BaHgS$_{2}$ (space group I4/mcm, tetragonal); PBEsol; density 6.90 g/cm³; energy above competing phases 84 meV/atom [expt.: BaHgS2 (Pmc21): density 5.92 g/cm³ (measured density)]
Cu$_{2}$ZnSnTe$_{2}$Se$_{2}$ (space group C2, monoclinic), (11$\bar{1}$) face; r2SCAN+rVV10; surface energy 0.5 J/m2
Si$_{2}$B$_{3}$O$_{6}$N (space group R32, rhombohedral); r²SCAN; magnetic moment 0.0 μB/atom
CaLaAgSeS2 (space group Pnma), (115) surface; r²SCAN; surface energy 0.6 J/m2
K$_{2}$Mn$_{3}$Fe$_{2}$O$_{10}$ (space group C2/m, monoclinic), temperature: 300; Boltzmann equation in r2SCAN+U (remark: without scattering by spins); mean lattice thermal conductivity at 300 K by the Boltzmann equation in r2SCAN+U 7.26 W/(m K); lattice thermal conductivity in r2SCAN+U at 300 K in the worst direction 2.17 W/(m K); ratio of the lattice thermal conductivity in r2SCAN+U at 300 K in the best direction to that in the worst 4.9
CaTi$_{2}$O$_{4}$ (space group Cmcm, orthorhombic), (130) face; r²SCAN; surface energy 1.0 J/m2
KReO4 (space group I41/amd); r²SCAN; magnetic moment 0.0 μB/atom
CH (space group C2/c, monoclinic), spin-unpolarized; r2SCAN+rVV10; volume 9 Å³/atom [expt.: CH (C2/c): volume 9.10 Å³/atom (90 K, diffraction)]
NaLiC$_{12}$ (space group Immm, orthorhombic); r²SCAN; volume 9 Å³/atom
Tm$_{5}$Pb$_{3}$Ge (space group C2/m, monoclinic), (001) face; r²SCAN; surface energy 1.1 J/m2
Li$_{3}$BeC$_{2}$ (space group Cm, monoclinic); vdW-DF-cx; volume 11 Å³/atom
MgVS$_{2}$ (space group R$\bar{3}$m, rhombohedral), temperature: 300; r2SCAN+rVV10 (remark: without scattering by spins); lattice thermal conductivity in its best direction at 300 K by the Boltzmann equation in r2SCAN 12.42 W/(m K); mean lattice thermal conductivity with one isotope of each element at 300 K by the Boltzmann equation in r2SCAN 12.68 W/(m K); lattice thermal conductivity along a at 300 K by the Boltzmann equation in r2SCAN 12.42 W/(m K); lattice thermal conductivity along b at 300 K by the Boltzmann equation in r2SCAN 12.42 W/(m K); lattice thermal conductivity along c at 300 K by the Boltzmann equation in r2SCAN 12.24 W/(m K)
BaZrO(TeO$_{3}$)$_{2}$ (space group Ama2, orthorhombic); r2SCAN+rVV10; calculated least direct gap 3.07 eV
TiPt$_{4}$Zn$_{2}$Al (space group P4/mmm, tetragonal), (113) face; PBEsol; work function 4.6 eV
SiP (space group C2/m); HSE06; formation energy -0.1 eV/atom [expt.: SiP (Cmc21): formation enthalpy -61.9 kJ/mol (298 K)]
Li4CuAgSb2 (space group P-4m2); r2SCAN+rVV10; volume 17 Å³/atom
Y$_{2}$AgInTe$_{4}$ (space group R3m, rhombohedral); HSE06; calculated least direct gap 1.55 eV
Dy$_{2}$YPbB (space group P4/mmm, tetragonal), (110) face; r²SCAN; surface energy 1.2 J/m2
Zr$_{2}$Nb$_{3}$MoB$_{12}$ (space group P6/mmm, hexagonal), spin-orbit: if heavy; r2SCAN with the coupling to phonons; Sommerfeld coefficient γ in r2SCAN, with any correction for spin-orbit coupling 23.26 mJ/(mol K²)
monoclinic zirconium(IV) oxide; r²SCAN; electronic permittivity by r2SCAN 4.88 [expt.: ZrO2 (phase not stated): electronic permittivity 4.8 (from refractive index squared)]
MgHg2CdSe4 (space group I-42m); phonons at Γ and the response to a field (r2SCAN+rVV10); static permittivity, as AMSET was given it 15.1; polar phonon's effective energy 14 meV
PdPtBe$_{4}$ (space group F$\bar{4}$3m, cubic); r²SCAN; density 9.28 g/cm³; energy above competing phases 115 meV/atom; cohesive energy 4.61 eV/atom; states at Fermi level 0.45 per eV per atom
Sr$_{3}$Mg$_{2}$CdZn$_{3}$Sb$_{6}$ (space group Cm, monoclinic); r²SCAN; density 5.19 g/cm³; energy above competing phases 5 meV/atom; cohesive energy 2.69 eV/atom
Mn$_{2}$NiGa$_{2}$B$_{2}$ (space group P2/m, monoclinic), double counting: fixed, bands: r2scan, kelvin: 600; r2SCAN+DMFT at 600 K with a fixed double counting, paramagnetic, with an assumed rate for phonons; resistivity at 600 K by DMFT 177 μΩ cm